Simulation summary

| Crystal | Symmetry | Case | experimental value | Functional | Mean atomic volume [Å³/atom] |
|---|---|---|---|---|---|
| Fr2CsTe2 | R-3m | - | - | r2SCAN+rVV10 | 51.7 |
| BiPtTe5Br3 | Cc | - | - | r2SCAN+D4 | 32.0 |
| greenalite (Fe3Si2O5(OH)4) | P31m | - | - | r2SCAN+U | 10.4 |
| Cs3Tl3Cr2Te6 | P-62m | - | - | DFT-r2SCAN | 45.2 |
| CeRh2Ga2 | P4/nmm | - | - | DFT-PBE | 18.6 |
| Li2CoF4 | P-1 | - | - | DFT-r2SCAN | 9.8 |
| Li2CdSiO4 | I-42m | - | Li2CdSiO4 (Pnma): volume = 11.11 Å³/atom (diffraction) | DFT-r2SCAN | 10.7 |
| NaSrBiF6 | P3 | - | - | DFT-HSE06 | 14.1 |
| Gd2LuFeO6 | Cmc2_1 | - | - | DFT-r2SCAN | 13.4 |
| AgSeS2 | C2 | spin-unpolarized | - | DFT-PBE | 26.3 |
| Co2GaAl4 | C2/m | - | - | DFT-r2SCAN | 13.9 |
| Cs3TeI | Pm-3m | - | - | r2SCAN+rVV10 | 74.3 |